Simulation summary

Within r²SCAN, Pd substituting for Ni in HfCoNiIn (F-43m) (1 in 8) is found to have an a-axis length of 6.281 angstrom, an average bond length at the dopant site (8 nearest neighbors) of 2.763 angstrom and a per-atom volume change ΔV/V0 of 1.119 %. An iron-on-aluminum substitution (Fe_Al) in In2Al2P3As (Cmm2) (1 in 8) was studied in r²SCAN, where its a-axis length equals 8.090 angstrom, its unit-cell parameter b equals 8.114 angstrom, its c lattice constant equals 5.734 angstrom, its average bond length at the dopant site (4 nearest neighbors) equals 2.384 angstrom and its per-atom volume change ΔV/V0 equals -0.183 %. Sr2PtH6 (Cmce) was studied in HSE, where its a-axis length equals 13.75 angstrom, its unit-cell parameter b equals 5.648 angstrom, its c lattice constant equals 5.649 angstrom, its calculated density equals 5.700 g/cm3, its average nearest-neighbor distance equals 2.013 angstrom and its minimum nearest-neighbour distance equals 1.651 angstrom. Within r²SCAN, Ba2Ta15O32 (R-3) is found to have an a-axis length of 7.800 angstrom, a c lattice constant of 35.61 angstrom, a calculated density of 9.294 g/cm3, an average nearest-neighbor distance of 2.006 angstrom and a mean Ba–neighbor distance (12 nearest neighbors) of 3.031 angstrom. Measurements on it find a = 7.773, c = 35.414 Å (diffraction). TiTa2NbC4 (R3m) was studied in r²SCAN, where its a-axis length equals 3.142 angstrom and its c lattice constant equals 30.74 angstrom. TaCoNiAl (F-43m) was studied in GGA-PBEsol, where its a-axis length equals 5.898 angstrom. Within r²SCAN, a lutetium-on-strontium substitution (Lu_Sr) in SrS3 (Aea2) (12.5% Lu) is found to have an a-axis length of 7.001 angstrom, a unit-cell parameter b of 7.955 angstrom, a c lattice constant of 7.024 angstrom, an average bond length at the dopant site (9 nearest neighbors) of 3.026 angstrom and a per-atom volume change ΔV/V0 of -2.888 %. BeCdSn2As4 (I-42m) was studied in r²SCAN, where its a-axis length equals 5.901 angstrom and its c lattice constant equals 11.49 angstrom. Within r²SCAN, La2Cu2P3 (P-1) is found to have an a-axis length of 4.098 angstrom, a unit-cell parameter b of 7.918 angstrom and a c lattice constant of 9.351 angstrom. Within GGA-PBEsol, a palladium-on-platinum substitution (Pd_Pt) in MnP-type PtSi (25% Pd) is found to have an a-axis length of 5.561 angstrom, a unit-cell parameter b of 3.586 angstrom, a c lattice constant of 5.938 angstrom, an average bond length at the dopant site (10 nearest neighbors) of 2.659 angstrom and a per-atom volume change ΔV/V0 of -0.588 %. Hf4Zr3N7 (C2/m) was studied in r²SCAN, where its a-axis length equals 5.569 angstrom, its unit-cell parameter b equals 3.215 angstrom and its c lattice constant equals 18.55 angstrom. V5Pd (C2/m) was studied in r²SCAN, where its a-axis length equals 9.424 angstrom, its unit-cell parameter b equals 3.042 angstrom, its c lattice constant equals 5.936 angstrom, its calculated density equals 7.437 g/cm3, its average nearest-neighbor distance equals 2.555 angstrom and its conventional unit cell angle β equals 108.7 °. Within r²SCAN, a cobalt-on-palladium substitution (Co_Pd) in Ti2PdIn (P4/mmm) (1 in 8) is found to have an a-axis length of 4.006 angstrom, a c lattice constant of 4.252 angstrom, an average bond length at the dopant site (12 nearest neighbors) of 2.825 angstrom and a per-atom volume change ΔV/V0 of 0.426 %. Ta7W (Cmmm) was studied in r²SCAN, where its a-axis length equals 6.582 angstrom, its unit-cell parameter b equals 13.18 angstrom, its c lattice constant equals 3.284 angstrom, its calculated density equals 16.91 g/cm3, its average nearest-neighbor distance equals 2.828 angstrom and its mean W–neighbor distance (8 nearest neighbors) equals 2.806 angstrom. An iron-on-ruthenium substitution (Fe_Ru) in Mo2RuAl5 (P4/mmm) (1 in 4) was studied in GGA-PBEsol, where its a-axis length equals 3.785 angstrom, its c lattice constant equals 8.157 angstrom, its average bond length at the dopant site (12 nearest neighbors) equals 2.671 angstrom and its per-atom volume change ΔV/V0 equals -0.448 %. SnSi4C (Imm2) was studied in r²SCAN, where its a-axis length equals 3.667 angstrom, its unit-cell parameter b equals 3.778 angstrom, its c lattice constant equals 16.04 angstrom, its calculated density equals 3.633 g/cm3, its average nearest-neighbor distance equals 2.220 angstrom and its minimum nearest-neighbour distance equals 2.060 angstrom.